According to optB88-vdW, Mn2Ni4AuSi (R-3m) has a density of states within about 0.2 eV of the Fermi level of 0.688 states/eV per atom, a spin polarisation near the Fermi level of -26.60 % and a largest spin moment on one atom of 3.266 μB.
According to HSEsol, trigonal MgGeN₂ (magnesium germanium nitride) (P3m1) has a calculated band gap of 1.2 eV. Measurements on MgGeN2 (Pna21) find a band gap of 4.28 eV (film, optical transmittance).
According to GGA-PBE, Ge2STe (Cm) (remark: doubtful: the result may have an error that comes from the set-up or the analysis) has a longest distance from Ge to its first shell of neighbours of 3.208 Å.
At the r²SCAN level, monoclinic W₃MoGeSi₇ (Cm) (+3.6% isotropic strain within the (001) plane) shows a lattice constant a of 12.92 Å, a lattice constant b of 3.341 Å, a lattice constant c of 8.412 Å, a density of 8.785 g/cm³, a mean distance to the nearest neighbour of 2.600 Å and a shortest distance from W to its first shell of neighbours of 2.607 Å.
At the GGA-PBE level, tetragonal MgZn₂Te₃ (P4̄m2) (sheared by +2.25% between the [100] and [001] axes) shows a mean electron mass of 0.12 electron masses.
According to GGA-PBE, monoclinic W₃Mo₅N₈ (Cm) (+0.5% uniaxial strain parallel to [001]) has a longest distance from Mo to its first shell of neighbours of 2.250 Å and a mean transverse strain of -0.178 %.
According to vdW-DF-cx, tetragonal BeZnO₂ (I4̄2d) has a mean electron mass of 0.35 electron masses.
According to PBE0@PBE, zincblende aluminum phosphide (F4̄3m) (same cell size and shape as GaP) has a calculated band gap of 3.0 eV. Experiment gives unstrained AlP (F-43m) a band gap of 2.45 eV (300 K, indirect absorption edge).
At the optB88-vdW level, fct iron platinum (+1.5% isotropic strain within the (001) plane) (remark: without LO-TO splitting) shows a top optical phonon of 213 cm⁻¹.
According to GGA-PBE, orthorhombic Lu₅Fe₂C₇ (Cmmm) has an energy of formation of -0.3 eV per atom.
According to rev-vdW-DF2, trigonal WSn₃Se₈ (P3̄m1) has a volume of 26 Å³ per atom.
At the GGA-PBEsol level, wurtzite copper(I) iodide (+2% uniaxial strain parallel to [0001]) shows a calculated smallest direct gap of 0.967 eV. Measurements on unstrained CuI (zincblende, F-43m) find a band gap of 3.1 eV.